{"formula": "tetragonal AlNb2", "sg": "I4/mmm", "xc": "r2SCAN", "atomic volume [Å³ per atom]": 17.4}
{"formula": "cubic PdBaGe", "sg": "P2_13", "xc": "r2SCAN", "atomic volume [Å³ per atom]": 26.3}
{"formula": "K2LiVO4", "sg": "P21/m", "lab value": "K2LiVO4 (C2/m): volume 15.24 Å³/atom (diffraction)", "xc": "r2SCAN", "atomic volume [Å³ per atom]": 14.6}
{"formula": "RbNbWO6", "sg": "P41", "xc": "r2SCAN", "atomic volume [Å³ per atom]": 15.7}
{"formula": "rhombohedral CdMgCl4", "sg": "R-3m", "xc": "optB86b-vdW", "atomic volume [Å³ per atom]": 23.6}
{"formula": "DyReN2", "sg": "C2/m", "xc": "r2SCAN", "atomic volume [Å³ per atom]": 11.7}
{"formula": "orthorhombic Tl2P2S6", "sg": "Immm", "lab value": "volume 24.65 Å³/atom (diffraction)", "xc": "r2SCAN+rVV10", "atomic volume [Å³ per atom]": 24.2}
{"formula": "orthorhombic UCa3N4", "sg": "Cmmm", "xc": "r2SCAN+rVV10", "atomic volume [Å³ per atom]": 14.7}
{"formula": "monoclinic GaBaH5", "sg": "P2_1", "xc": "r2SCAN", "atomic volume [Å³ per atom]": 12.0}
{"formula": "rhombohedral Cu2CsSCl", "sg": "R-3m", "xc": "HSE06", "atomic volume [Å³ per atom]": 36.5}
{"formula": "rhombohedral BiNa2KF6", "sg": "R3", "xc": "r2SCAN", "atomic volume [Å³ per atom]": 15.8}
{"formula": "monoclinic NaI3Br3", "sg": "Cm", "xc": "r2SCAN+rVV10", "atomic volume [Å³ per atom]": 35.6}